Simulation summary

At the LDA level, ordered MoSe0.5Te1.5 (space group Pm) shows a volume per atom of 23.6 A^3/atom. At the PBEsol level, InGaAs2 (space group Pmmn) shows a volume per atom of 24.5 A^3/atom. At the PBE level, gamma-CuI (space group F-43m) (at a pressure of 8 GPa) shows a volume per atom of 24.4 A^3/atom. Measurements on CuI (F-43m) at ambient pressure find a volume of 29.08 Å³/atom (diffraction). At the PBE level, Nb (space group Im-3m) (ε_biax = +2% in the (001) plane) shows a volume per atom of 18.5 A^3/atom. Measurements on unstrained Nb (Im-3m) find a volume of 18.56 Å³/atom (diffraction). According to LDA, Co3NiSi8 (space group R-3m) (ε_biax = -1% in the (0001) plane) has a volume per atom of 12.1 A^3/atom. According to LDA, ordered Hf0.5Zr0.5 (space group P-6m2) (ε_biax = -1% in the (0001) plane) has a volume per atom of 21.0 A^3/atom. At the PBEsol level, TiMoAl4 (space group Amm2) (ε_biax = +1% in the (010) plane) shows a volume per atom of 15.3 A^3/atom. At the r2SCAN level, Ga3As2Sb (space group Cm) shows a volume per atom of 24.8 A^3/atom. According to PBEsol, ordered Sn0.5Si0.5O2 (space group Cmmm) (ε_biax = +1.5% in the (001) plane) has a volume per atom of 10.2 A^3/atom. At the rVV10 level, Ge3SiC2 (space group P3m1) (at 3 GPa) shows a volume per atom of 15.4 A^3/atom. According to r2SCAN, Mg4CBr4 (space group I4/mmm) (at a pressure of 3 GPa) has a volume per atom of 19.0 A^3/atom. According to PBE+D4, tiemannite (HgSe) has a volume per atom of 29.6 A^3/atom. Measurements on it find a volume of 27.98 Å³/atom (diffraction). According to SevenNet-l3i5 (machine-learned potential), Zr4GeO10 (space group R-3m) has a volume per atom of 11.0 A^3/atom. At the PBE level, ordered Sn0.25Si0.75O2 (space group C2/m) shows a volume per atom of 9.1 A^3/atom. At the PET-OMAD-S (machine-learned potential) level, HgPbSTe (space group R3m) shows a volume per atom of 26.3 A^3/atom. At the PBEsol level, Pt3Ni4Ge3Si (space group P3m1) shows a volume per atom of 13.9 A^3/atom. According to CHGNet 0.3.0 (machine-learned potential), CsCrCl3 (space group P63/mmc) has a volume per atom of 29.1 A^3/atom. In the lab, CsCrCl3 (P63mc) shows a volume of 28.38 Å³/atom (diffraction). According to PET-OMat-S (machine-learned potential), ordered AlP0.25As0.5Sb0.25 (space group Cm) has a volume per atom of 24.4 A^3/atom. According to PBE+D3(BJ), antifluorite Rb2S (space group Fm-3m) (at a pressure of 3 GPa) has a volume per atom of 33.5 A^3/atom. As measured, Rb2S (Fm-3m) at ambient pressure has a volume of 37.31 Å³/atom (diffraction). At the PET-OMAD-S (machine-learned potential) level, ordered Si0.5Ge0.5 (space group P3m1) (uniaxial strain ∥ [0001]: +2%) shows a volume per atom of 21.5 A^3/atom. At the r2SCAN level, Ti2SnO6 (space group C2) (-1% biaxial strain in the (001) plane) shows a volume per atom of 17.4 A^3/atom. According to LDA, MgZn2O3 (space group Cm) (Cm configuration, 39% heteroatomic pairs) has a volume per atom of 11.4 A^3/atom. According to SCAN, YbMg2SbBi (space group P3m1) (uniaxial strain ∥ [0001]: -1.5%) has a volume per atom of 28.2 A^3/atom. At the r2SCAN level, Ba2LaCu3O7 (space group Pmmm) (ε_biax = -2% in the (001) plane) shows a volume per atom of 13.5 A^3/atom. According to EAM (force field), FeCo2 (space group P-6m2) (ε_biax = -2.4% in the (0001) plane) has a volume per atom of 10.8 A^3/atom. According to rev-vdW-DF2, GeSc4Te7 (space group P-3m1) has a volume per atom of 29.2 A^3/atom. At the PBE level, w-BN (space group P63mc) (-3% uniaxial strain along [0001]) shows a volume per atom of 5.8 A^3/atom. Experiment gives unstrained BN (F-43m) a volume of 5.91 Å³/atom (diffraction). According to PBE+D3(BJ), TaVSe5 (space group Pm) (at a pressure of 1.5 GPa) has a volume per atom of 23.8 A^3/atom. At the RPBE+D3 level, SnSi2C3 (space group P3m1) (ε_biax = -1% in the (0001) plane) shows a volume per atom of 12.5 A^3/atom. At the PBE level, Ru5GeSi2 (space group P2/m) shows a volume per atom of 13.4 A^3/atom. According to MS2, WCr3N4 (space group P-6m2) (remark: doubtful) has a volume per atom of 8.6 A^3/atom. According to PBE, Hf2Co2Ga (space group P4/mbm) has a volume per atom of 15.7 A^3/atom.